Calculated properties

At the GGA-PBEsol level, the (11-20) face of MgGeN<sub>2</sub> [P3m1] (film thickness 8.0 Å) shows an E<sub>vac</sub> − E<sub>VBM</sub> of 4.9 eV.

According to rSCAN, Al13Ge2P12As3 [P1] (far pair) (remark: doubtful: it includes the strain energy of another functional's geometry) has a pair binding energy (negative = bound) of -0.037 eV.

At the GGA-PBE level, Mg<sub>2</sub>CuZnO<sub>4</sub> [Pmmm] shows an average DOS within approximately ±0.4 eV of the Fermi level of 0.325 states/eV per atom.

At the r²SCAN level, C substituting for N (CN) (next to 2 Si) in Hf<sub>3</sub>Si<sub>3</sub>N<sub>8</sub> [R3] (1 of 16 replaced) shows a calculated widest gap in the density of states around E<sub>F</sub> of 1.257 eV and a calculated occupied-unoccupied gap of 1.114 eV.

According to r²SCAN, the (110) surface of ScInN2 [P4/mmm] (11.4 Å film) has a calculated minimum direct energy gap of 0.954 eV.

At the EAM (force field) level, the (111) surface of L12 Ag3Mg [Pm-3m] (7.2 Å film) shows an E<sub>surf</sub> of 0.8 J m-2.

According to revPBE, the (010) face of Na<sub>3</sub>PN<sub>2</sub>O<sub>6</sub> [Imm2] (film thickness 10.5 Å) (remark: doubtful: it includes the strain energy of another functional's geometry) has an E<sub>surf</sub> of 0.2 J m-2.

At the GGA-PBEsol level, the (100) face of Ru<sub>2</sub>Si [Pnma] (film thickness 7.9 Å) shows a calculated bandgap energy of 0.0 eV.

At the LDA level, the (110) surface of α-CsCl [Pm-3m] (5.8 Å film) shows an electron affinity of 1.3 eV.

At the r²SCAN level, V<sub>6</sub>Bi<sub>3</sub>Sb [R3m] shows a ρ of 9.370 g/cm^3, an average nearest-neighbor distance of 2.683 Å, a lattice parameter a of 5.632 Å, a lattice parameter c of 20.41 Å, a mean interatomic distance between antimony and its 6 nearest neighbouring atoms of 2.808 Å and a mean interatomic distance between bismuth and its 6 nearest neighbouring atoms of 2.827 Å.

At the r²SCAN level, the (010) face of Ga<sub>2</sub>AlN<sub>3</sub> [Imm2] (film thickness 4.8 Å) shows an electron affinity of 4.0 eV.

According to GGA-PBE, Na<sub>2</sub>Li<sub>2</sub>SeS<sub>3</sub> [P3m1] has a hole effective mass m<sub>h</sub>* harmonically averaged over directions of 1.421 m_e.

At the GGA-PBEsol level, the (010) face of CoFe [Cmmm] (film thickness 15.9 Å) shows a work function of 5.0 eV.

As measured, bulk TiO2 (anatase, I41/amd) has a smallest direct gap of 3.5 eV. According to LDA, the (010) face of TiO<sub>2</sub> [Pnma] (film thickness 7.5 Å) has a calculated minimum direct energy gap of 3.316 eV.

According to PET-OMAD-S+D3(BJ) (machine-learned potential), Cd<sub>2</sub>AsI [P3m1] has a lowest zone-center optical phonon frequency (negative if imaginary) of 36.02 1/cm.

When CsPbBrCl2 (alloy, Pnma) is measured, the band gap is 2.88 eV. According to HSE06@PBE, CsPbBrCl<sub>2</sub> [P4/mmm] has a calculated bandgap energy of 2.2 eV.

At the GGA-PBEsol level, δ-Al3Ni2 [P-3m1] shows an average DOS within approximately ±0.4 eV of the Fermi level of 0.291 states/eV per atom.

According to GGA-PBEsol, the (10-10) surface of LiAuF6 [R-3] (4.3 Å film) has an average nearest-neighbor distance of 1.828 Å, a geometric slab thickness excluding atomic radii of 3.927 Å and a minimum interatomic distance of 1.441 Å.

At the rev-vdW-DF2 level, SnGePCl [Pmn2<sub>1</sub>] shows an enthalpy of formation of -0.3 eV per atom.

According to GGA-PBEsol, the (100) face of AgBiSCl<sub>2</sub> [Cmcm] (film thickness 4.0 Å) has an average nearest-neighbor distance of 2.511 Å, a geometric slab thickness excluding atomic radii of 2.970 Å and a minimum interatomic distance of 2.379 Å.

According to GGA-PBEsol, Zn substituting for Li (ZnLi) (site 4 of 6) in Li<sub>11</sub>Mg [P-6m2] (1 of 44 replaced) has a lattice parameter a of 3.068 Å, a lattice parameter c of 29.68 Å, an average nearest-neighbor distance at the 12-coordinate dopant site of 2.980 Å and a relative variation of the volume per atom of -1.986 %.

According to GGA-PBE, the neutral Li vacancy (VLi) (13-fold site) in Li<sub>15</sub>Si<sub>4</sub> [I-43d] (38-atom simulation cell, Li-rich chemical potentials) has an E<sub>form</sub> of 1.3 eV.

According to MACE-MPA-0 (machine-learned potential), the (010) face of beta-CsCrCl<sub>3</sub> (film thickness 10.7 Å) (remark: not the ground state) has an E<sub>surf</sub> of 0.2 J m-2.

At the GGA-PBE level, a substitutional Cr atom (CrCo) in Co [Fm-3m] (1 of 27 replaced) (remark: doubtful) shows a lattice parameter a of 3.524 Å, an average nearest-neighbor distance at the 12-coordinate dopant site of 2.499 Å and a relative variation of the volume per atom of 0.222 %.